Calculated properties

Formula  Space group  System  Theory  Remark  Result  expt.
trigonal BTa2  P-3m1, No. 164  in the Ta2C lattice  DFT (r2SCAN)  -  electronic DOS in a window of about ±0.2 eV centered on the Fermi energy 0.592 states/eV per atom; average band velocity magnitude at E_F 4.556 10⁵ m/s  -
monoclinic ordered TlGaS0.25Se1.75  Pm, No. 6  +1% isotropic strain within the (001) plane  HSE03  -  calculated band gap E_g 0.2 eV  -
GeSnO4  F-43m  -  revPBE  -  enthalpy of formation -1.0 eV/atom  -
trigonal ordered In0.75Ga0.25Se0.625S0.375  P3m1, No. 156  -  PBE+D3(BJ)  -  orientationally averaged effective hole mass (harmonic average) 0.179 m_0  -
tetragonal Ba2O6TaZr  P4/mmm, No. 123  -  DFT-PBEsol  -  enthalpy of formation -3.2 eV/atom  -
trigonal AlGa2P3  P3m1, No. 156  uniaxially strained by +2% along [0001], zero transverse strain  PBE0@PBE  -  calculated band gap E_g 2.9 eV  -
trigonal Mo2Nb  P-3m1, No. 164  -  DFT (r2SCAN)  -  mean atomic volume 17 A^3/atom  -
orthorhombic ordered Si1.5Ge0.5C  Imm2, No. 44  -2% isotropic strain within the (001) plane  DFT (r2SCAN)  -  longest Si bond length in the first coordination shell 1.922 Å; strain component in the direction normal to (001) 1.421 %  -
trigonal Ni2O7Rb2Sb2  P-3m1, No. 164  -  PBE+U  -  net magnetic moment μ 0.0 μB/atom  -
rock-salt FK  -  under 4 GPa pressure  DFT-PBE  -  calculated min. direct gap 6.561 eV  FK (rock-salt, Fm-3m) at ambient pressure: band gap 11.0 eV (approximate)
C  -  2D slab, uniaxially strained by -3% along a shortest lattice vector  DFT-PBE  -  mean nearest-neighbour (NN) spacing 1.398 Å; z_max − z_min of the atomic positions 0.000 Å; shortest C–X distance (X in the first shell) 1.398 Å; longest C bond length in the first coordination shell 1.422 Å; lateral strain ε_lat (in-plane) 0.562 %  -
rhombohedral Al3PtRu4Ti2  R3m, No. 160  uniaxial strain ∥ [0001]: -3%  DFT (r2SCAN)  -  mean atomic volume 14 A^3/atom  -
tetragonal CoIn2Ni  P4/mmm, No. 123  -0.8% isotropic strain within the (001) plane  DFT-PBEsol  -  lowest q = 0 optical phonon frequency ν_opt (minus sign if imaginary) 115.0 cm⁻¹  -
α′-CoFe  -  -1% isotropic strain within the (001) plane  DFT-PBE  -  electronic DOS in a window of about ±0.2 eV centered on the Fermi energy 0.731 states/eV per atom; average band velocity magnitude at E_F 3.784 10⁵ m/s; spin polarization ratio near the Fermi energy -57.12 %; maximum spin magnetic moment on a single atom 2.768 Bohr magnetons; strain energy per atom 2.110 meV per atom; average in-plane stress (tensile positive) -2.655 GPa  unstrained CoFe (Pm-3m): ordered moment 2.9 μB (for Fe, ordered alloy, neutron diffraction and magnetometer)
tetragonal Ag2Te  I4/mmm, No. 139  -  DFT-PBEsol  -  mean atomic volume 24 A^3/atom  Ag2Te (P21/c): volume 22.61 Å³/atom (diffraction)
tetragonal Co2Fe2Pd  I4mm, No. 107  +0.75% isotropic strain within the (100) plane  PET-OMat-S (machine-learned potential)  -  mean atomic volume 12 A^3/atom  -
trigonal ordered CdS0.5Se0.25Te0.25  P3m1, No. 156  ordered P3m1 structure with 30% unlike-atom pairs  MACE-MPA-0 (machine-learned potential)  -  mean atomic volume 30 A^3/atom  -
monoclinic ordered YScAl0.5In0.5N3  P2/m, No. 10  -1.5% isotropic strain within the (001) plane  DFT-PBEsol  doubtful  orientationally averaged effective hole mass (harmonic average) 0.459 m_0  -
PdMg4  Ccce  -  rev-vdW-DF2  -  electronic DOS in a window of about ±0.2 eV centered on the Fermi energy 0.418 states/eV per atom  -
orthorhombic Co5Ge6HfNi  Cmm2, No. 35  under 5 GPa pressure  DFT-PBEsol  -  electronic DOS in a window of about ±0.4 eV centered on the Fermi energy 0.689 states/eV per atom; spin polarization ratio near the Fermi energy 1.63 %; maximum spin magnetic moment on a single atom 0.142 Bohr magnetons  -
hexagonal CuPPd  P-62m, No. 189  -  DFT-PBEsol  -  enthalpy of formation -0.2 eV/atom  -
orthorhombic ordered W0.25Mo0.75Te2  Imm2, No. 44  -3.6% isotropic strain within the (001) plane  rev-vdW-DF2  -  mean atomic volume 24 A^3/atom  -
hexagonal MoPtS4  P-6m2, No. 187  -  rVV10  -  electronic DOS in a window of about ±0.2 eV centered on the Fermi energy 0.510 states/eV per atom  -
orthorhombic B2GaP3  Cmc21, No. 36  ε_biax = +2.4% in the (100) plane, all other strains zero  HSE06@PBE  -  calculated band gap E_g 0.9 eV  -
trigonal GaIn2Sb3  P3m1, No. 156  -  DFT (r2SCAN)  -  mean atomic volume 33 A^3/atom  -
Zn3SSeTe  Imm2  -  DFT (r2SCAN)  -  electron effective mass 0.14 m_0  -
cubic C3NTi4  Pm-3m, No. 221  -  DFT-PBEsol  -  Voigt-Reuss-Hill Poisson ratio ν_VRH 0.200; longitudinal sound velocity v_l (polycrystalline) 10.35 km s⁻¹; isotropic aggregate V_S 6.338 km s⁻¹; Debye characteristic temperature from elastic data 975.6 K  -
rhombohedral Mo3N4Ta  R-3m, No. 166  under 3 GPa pressure  DFT-PBE  -  mean atomic volume 10 A^3/atom  -
InAl2P2As  P3m1  -  PET-OMat-S (machine-learned potential)  without LO-TO splitting  top zone-centre optical mode 425 cm⁻¹  -
trigonal Al5InN5Sb  P3m1, No. 156  -2% isotropic strain within the (0001) plane  DFT (r2SCAN)  -  mean atomic volume 13 A^3/atom  -
W2MoGe2Si4  Cm  -  DFT-PBEsol  -  electronic DOS in a window of about ±0.2 eV centered on the Fermi energy 0.126 states/eV per atom  -
tetragonal ordered SrHf0.5Zr0.5O3  P4/mmm, No. 123  in the Sr2HfTiO6 lattice  DFT-PBE  -  electron effective mass 0.47 m_0  -